Computed values

Ag2Al2S3Te [C2] / WC / volume per atom: 23 A^3/atom
post-perovskite CaPtO₃ / HSE06 / volume per atom: 11 A^3/atom [observed: volume = 11.40 Å³/atom (diffraction)]
Mn1 Mo1 Ta8 [P1̄], P = 10 GPa / HSE06 / volume per atom: 16 A^3/atom
Ga1 In1 S1 Se1 [R3m] / rVV10 / volume per atom: 26 A^3/atom
Cu2 Li1 Y3 [P4/mmm] / optB88-vdW / volume per atom: 22 A^3/atom
Sb2 Sc3 Te1 [Immm] / HSE06 / volume per atom: 25 A^3/atom
Ca1 Ni1 [P6₃/mmc] / PBEsol / volume per atom: 21 A^3/atom
Ge1 Si5 [Imm2], ε_[010] = -1.5%, uniaxial / PBEsol / volume per atom: 20 A^3/atom